Si₅GeP₈ (space group Pm, No. 6) was studied in PBEsol, where its calculated density equals 2.753 g/cc, its average distance from each atom to its closest neighbor equals 2.237 Å, its cell parameter a equals 9.473 Å, its cell length b equals 3.556 Å, its lattice parameter c equals 9.483 Å and its lattice angle β of the conventional cell equals 119.5 °.

CeIr5 (space group P6/mmm) was studied in r2SCAN, where its calculated density equals 17.59 g/cc, its average distance from each atom to its closest neighbor equals 2.704 Å, its cell parameter a equals 5.261 Å, its lattice parameter c equals 4.337 Å and its average nearest-neighbor distance at the 18-coordinate Ce site equals 3.285 Å. In the lab, CeIr5 (P6/mmm) shows a = 5.282, c = 4.328 Å (diffraction).

In₆N₅Sb (space group Cm, No. 8) was studied in r2SCAN, where its calculated density equals 6.720 g/cc, its average distance from each atom to its closest neighbor equals 2.221 Å, its cell parameter a equals 13.87 Å, its cell length b equals 3.640 Å, its lattice parameter c equals 8.926 Å and its lattice angle β of the conventional cell equals 105.0 °.

Zr₄Co₄Sb₃As (space group P-43m, No. 215) was studied in PBE, where its calculated density equals 7.853 g/cc, its average distance from each atom to its closest neighbor equals 2.602 Å, its cell parameter a equals 6.038 Å and its average nearest-neighbor distance at the 4-coordinate As site equals 2.577 Å.

SbNbO4 (space group Cmmm) was studied in PBEsol, where its calculated density equals 5.792 g/cc, its average distance from each atom to its closest neighbor equals 2.027 Å, its cell parameter a equals 7.028 Å, its cell length b equals 7.144 Å, its lattice parameter c equals 3.182 Å and its average nearest-neighbor distance at the 6-coordinate Sb site equals 2.252 Å. In experiments on SbNbO4 (stibiocolumbite, Pna21), the density is 5.68 g/cm³.

Within PBEsol, BaSrMoWO₈ (space group I-4, No. 82) is found to have a calculated density of 5.668 g/cc, an average distance from each atom to its closest neighbor of 1.920 Å, a cell parameter a of 5.505 Å, a lattice parameter c of 12.23 Å and an average nearest-neighbor distance at the 8-coordinate Sr site of 2.626 Å.

Within PBEsol, Mg₄Se₃Te (space group P3m1, No. 156) is found to have a calculated density of 3.445 g/cc, an average distance from each atom to its closest neighbor of 2.595 Å, a cell parameter a of 4.304 Å, a lattice parameter c of 13.87 Å and an average nearest-neighbor distance at the 4-coordinate Mg site of 2.628 Å.

InGa₂Sb₃ (space group Cm, No. 8) (50% unlike-species pairs, Cm ordering) was studied in PBEsol, where its calculated density equals 5.618 g/cc, its average distance from each atom to its closest neighbor equals 2.673 Å, its cell parameter a equals 22.94 Å, its cell length b equals 4.419 Å, its lattice parameter c equals 7.661 Å and its lattice angle β of the conventional cell equals 109.4 °.

TaSi₃C₂Ge₂ (space group P3m1, No. 156) was studied in rev-vdW-DF2, where its calculated density equals 6.186 g/cc, its average distance from each atom to its closest neighbor equals 2.149 Å, its cell parameter a equals 3.057 Å, its lattice parameter c equals 28.81 Å and its average distance from the Ta site to its first coordination shell equals 2.847 Å.

Within PBEsol, BaSrTi2O6 (space group Fm-3m) is found to have a calculated density of 5.645 g/cc, an average distance from each atom to its closest neighbor of 2.135 Å, a cell parameter a of 7.885 Å and an average nearest-neighbor distance at the 12-coordinate Sr site of 2.788 Å.

SnNbGe₂ (space group P-4m2, No. 115) was studied in PBEsol, where its calculated density equals 5.508 g/cc, its average distance from each atom to its closest neighbor equals 2.558 Å, its cell parameter a equals 4.198 Å, its lattice parameter c equals 6.104 Å and its average nearest-neighbor distance at the 4-coordinate Nb site equals 2.519 Å.

Within LDA, BaFCl (space group P4/nmm) is found to have a calculated density of 4.842 g/cc, an average distance from each atom to its closest neighbor of 2.781 Å, a cell parameter a of 4.310 Å, a lattice parameter c of 7.081 Å and an average nearest-neighbor distance at the 4-coordinate Ba site of 2.605 Å. Experiment gives it a density of 4.51 g/cm³ (tetragonal, 291 K) and a = 4.416, c = 7.248 Å (diffraction).

GaAl₂NP₂ (space group I-4m2, No. 119) was studied in PBE, where its calculated density equals 3.300 g/cc, its average distance from each atom to its closest neighbor equals 2.177 Å, its cell parameter a equals 3.664 Å, its lattice parameter c equals 14.96 Å and its average nearest-neighbor distance at the 4-coordinate Ga site equals 2.324 Å.

Al₄Se₃S (space group P3m1, No. 156) was studied in PBE+D3(BJ), where its calculated density equals 3.295 g/cc, its average distance from each atom to its closest neighbor equals 2.420 Å, its cell parameter a equals 3.688 Å, its lattice parameter c equals 16.12 Å and its average nearest-neighbor distance at the 4-coordinate Al site equals 2.456 Å.

Ru₂FeSn (space group Fm-3m, No. 225) ((001) biaxial strain, ε = -1.2%) was studied in PBEsol, where its calculated density equals 10.88 g/cc, its average distance from each atom to its closest neighbor equals 2.654 Å, its shortest Ru–neighbor distance in the first coordination shell equals 2.654 Å, its maximum distance from Ru to its first-shell neighbors equals 2.654 Å and its out-of-plane strain normal to (001) equals 1.401 %.

TaTi₂MoCN₃ (space group P3m1, No. 156) was studied in PBE, where its calculated density equals 8.486 g/cc, its average distance from each atom to its closest neighbor equals 2.185 Å, its cell parameter a equals 2.944 Å, its lattice parameter c equals 11.12 Å and its average nearest-neighbor distance at the 6-coordinate Ti site equals 2.188 Å.

BaAl₂HfO₆ (space group P4/mmm, No. 123) was studied in PBEsol, where its calculated density equals 7.485 g/cc, its average distance from each atom to its closest neighbor equals 1.990 Å, its cell parameter a equals 3.730 Å, its lattice parameter c equals 7.427 Å and its average nearest-neighbor distance at the 12-coordinate Hf site equals 2.503 Å.

Within rev-vdW-DF2, MoTiSe₃Te (space group P2₁/m, No. 11) is found to have a calculated density of 6.371 g/cc, an average distance from each atom to its closest neighbor of 2.583 Å, a cell parameter a of 6.205 Å, a cell length b of 3.446 Å, a lattice parameter c of 12.39 Å and a lattice angle β of the conventional cell of 90.13 °.

SnCdZn4O6 (space group R3) was studied in LDA, where its calculated density equals 6.390 g/cc, its average distance from each atom to its closest neighbor equals 1.991 Å, its cell parameter a equals 5.654 Å, its lattice parameter c equals 16.58 Å and its average nearest-neighbor distance at the 4-coordinate Sn site equals 2.221 Å.

Within PBE+D3(BJ), Al₂TeSe (space group R3m, No. 160) is found to have a calculated density of 3.946 g/cc, an average distance from each atom to its closest neighbor of 2.548 Å, a cell parameter a of 3.901 Å, a lattice parameter c of 24.96 Å and an average nearest-neighbor distance at the 4-coordinate Al site of 2.564 Å.

Within PBE, In4AlP4As (space group Imm2) is found to have a calculated density of 4.416 g/cc, an average distance from each atom to its closest neighbor of 2.538 Å, a cell parameter a of 4.176 Å, a cell length b of 4.176 Å, a lattice parameter c of 29.54 Å and an average nearest-neighbor distance at the 4-coordinate Al site of 2.433 Å.

Within PBE, PtAl₅ (space group P4/mmm, No. 123) is found to have a calculated density of 5.728 g/cc, an average distance from each atom to its closest neighbor of 2.772 Å, a cell parameter a of 2.869 Å, a lattice parameter c of 11.62 Å and an average nearest-neighbor distance at the 12-coordinate Pt site of 2.746 Å.

Within PBE, Ge is found to have a calculated density of 5.029 g/cc, an average distance from each atom to its closest neighbor of 2.498 Å, a cell parameter a of 5.768 Å and a smallest separation between any germanium atom and another atom of 2.498 Å. Experiment gives it a density of 5.323 g/cm³ (diamond cubic, 293 K) and a = 5.658 Å (diamond, table headed low temperature).

Within PBE, Ge₄Se₃S (space group Pm-3m, No. 221) is found to have a calculated density of 5.258 g/cc, an average distance from each atom to its closest neighbor of 2.806 Å, a cell parameter a of 5.611 Å and an average nearest-neighbor distance at the 6-coordinate Ge site of 2.806 Å.